Calculated properties

rhombohedral indium gallium selenide (InGaSe<sub>2</sub>) (space group R3m, rhombohedral) was studied in DFT-LDA (remark: doubtful: the gap is so narrow that the bands may be inverted), where its hole mass (harmonic mean over directions) equals 0.071 m_e.
In-site Mg (MgIn) (next to 2 As and 2 Sb) in orthorhombic In<sub>2</sub>Al<sub>2</sub>AsSb<sub>3</sub> (space group Pmm2, orthorhombic) (substitution level 1/8) was studied in DFT (PBEsol), where its substitution energy equals 0.0 eV.
When GeSe (Pnma) is measured, the smallest direct gap is 1.52 eV (nanostructure, 4 layers, diffuse reflectance). A sheet of α-GeSe (space group Pnma) (4 layers) was studied in HSE06 hybrid DFT, where its computed smallest direct gap equals 1.379 eV.
Within DFT (PBEsol), a (001) film of TiRuSi (about 7 Å thick (on the ordered crystal's own axes)) is found to have a work function of 3.4 eV.
tetragonal lithium thiogallate (space group I-42d, tetragonal) was studied in SevenNet-0 (machine-learned potential), where its shear modulus (Hill average) equals 20.16 GPa, its Young's modulus (Hill average) equals 51.53 GPa, its elastic constant C11 equals 54.04 GPa, its elastic constant C12 equals 24.87 GPa, its elastic constant C13 equals 33.27 GPa and its elastic constant C33 equals 60.42 GPa.
A (0 0 1)-oriented surface of open-framework silicon (Si24) (film thickness: 6.4 Å, termination: H) was studied in AM05, where its ionization energy equals 4.4 eV.
Within r2SCAN meta-GGA, a (0001) film of Ni (about 12 Å thick, with Au for the outermost Ni) is found to have a net magnetic moment of 0.4 μB/atom.
Experimentally, Mo0.5W0.5Se2 (monolayer, P63/mmc) has an optical gap of 1.57 eV (monolayer, 300 K, photoluminescence). hexagonal tungsten molybdenum selenide (WMoSe<sub>4</sub>) (space group P-6m2, hexagonal) (-1.2% biaxial strain in the (0001) plane) was studied in PBE+D3(BJ), where its computed widest gap near the Fermi level equals 0.812 eV and its computed gap between filled and empty levels equals 0.812 eV.